First-principles data

DFT-PBE run on niobium (Nb), thin (110)-oriented layer, ≈9 Å thick, Nb → Au substitution at the outermost Nb sites finished: theoretical band gap = 0.00 eV
PBE+D3(BJ) run on 1T-Nb2CS2, 2D slab, number of layers: 1 finished: theoretical band gap = 0.00 eV [experiment: bulk Nb2CS2 (MXene): band gap 0 eV (a metal, no gap)]
DFT-PBEsol run on orthorhombic Hf2CN (Pmmn), (010) slab, 4.6-Å-thick slab finished: theoretical band gap = 0.00 eV
PBE+U run on MgV2O6 (C2/m), (010) surface, 6.9 Å film finished: theoretical band gap = 2.90 eV
RPBE run on monoclinic Si2GeO6 (C2) finished: theoretical band gap = 4.52 eV
DFT (LDA) run on monoclinic Hf2TiS6 (C2/m), 2D slab, 2-layer-thick film finished: theoretical band gap = 0.49 eV
optB88-vdW run on rhombohedral ZrTiN2 (R-3m) finished: theoretical band gap = 0.00 eV
PBEsol+D3(BJ) run on hexagonal lanthanum oxysulfide (P-3m1), (10-11) slab, 12.4-Å-thick slab finished: theoretical band gap = 2.80 eV
RPBE run on corundum-type rhodium(III) oxide finished: theoretical band gap = 0.54 eV [experiment: band gap 1.4 eV (I)]
HSEsol run on hexagonal tungsten disilicide finished: theoretical band gap = 0.49 eV [experiment: WSi2 (hexagonal, P6222): band gap 0.4 eV (film, thermal gap from intrinsic region above 800 K, metastable phase, sheet resistivity vs temperature)]
HSE06@PBE run on monoclinic Mg5HgSTe2Se3 (Cm) finished: theoretical band gap = 2.24 eV
DFT (LDA) run on CdSn2CuO4 (P4mm) finished: theoretical band gap = 0.00 eV
r²SCAN+rVV10 run on delta-WN (P-6m2), (11-20) surface, 8.6 Å film finished: theoretical band gap = 0.00 eV
SCAN run on AuCuSn2 (Pnnm), (001) surface, 8.7 Å film finished: theoretical band gap = 0.00 eV
DFT-PBEsol run on hexagonal diamond silicon (P63/mmc), (0001) slab, hydrogen-terminated film, 9.5 Å thick finished: theoretical band gap = 0.80 eV [experiment: bulk Si (4-layer polytype, P63/mmc): band gap 1.2 eV (optical transmission)]
GLLB-SC run on AlGaAs2 (Cm) finished: theoretical band gap = 2.03 eV
DFT-PBE run on orthorhombic In3AsSbP (Cmc21) finished: theoretical band gap = 0.00 eV
DFT-r2SCAN run on CdSe (Fm-3m), (110) surface, 9.9 Å film finished: theoretical band gap = 0.00 eV [experiment: bulk CdSe (hexagonal, point group 6mm): band gap 1.75 eV (single crystal, 298 K, direct)]
DFT-PBE run on chalcopyrite copper aluminum disulfide, (110) slab, 3.8-Å-thick slab finished: theoretical band gap = 2.60 eV [experiment: bulk CuAlS2 (chalcopyrite, I-42d): band gap 3.35 eV]
HSE06@PBE run on orthorhombic Ga2AlAs3 (Imm2), (010) slab, 12.1-Å-thick slab finished: theoretical band gap = 1.50 eV
HSE06@PBE run on Cd3Mg3Zn2S5Se3 (Cm) finished: theoretical band gap = 2.47 eV
PBE+D3(BJ) run on tetragonal Au2WS4 (P-42m) finished: theoretical band gap = 0.73 eV
DFT-PBEsol run on aluminum nitride (AlN), 2D slab finished: theoretical band gap = 2.97 eV
HSE06+D3(BJ) run on trigonal LaY3O6 (P3m1), (11-20) slab, 7.4-Å-thick slab finished: theoretical band gap = 3.90 eV
DFT-HSE06 run on diamond-cubic Ge (Fd-3m), (111) surface, 6.7 Å film, hydrogen-capped finished: theoretical band gap = 1.26 eV
DFT-PBE run on triclinic Si5CSn4 (P1) finished: theoretical band gap = 0.00 eV
DFT-HSE06 run on trigonal Sc2InN3 (P-3m1), (10-10) slab, 14.0-Å-thick slab finished: theoretical band gap = 0.83 eV
DFT-HSE06 run on KNa3Te2O6 (P-3) finished: theoretical band gap = 4.77 eV
rev-vdW-DF2 run on orthorhombic SnGeS2 (Pmc21), 2D slab, number of layers: 1 finished: theoretical band gap = 1.49 eV
DFT-PBE run on tetragonal FeCu (P4/mmm), (110) slab, 7.0-Å-thick slab finished: theoretical band gap = 0.00 eV
DFT-HSE06 run on trirutile-type lithium hexafluorotitanate, (001) slab, 18.1-Å-thick slab finished: theoretical band gap = 6.70 eV
PBE0@PBE run on zinc-blende gallium phosphide (F-43m), (110) slab, 11.5-Å-thick slab finished: theoretical band gap = 2.41 eV [experiment: bulk GaP (F-43m): band gap 2.24 eV (300 K)]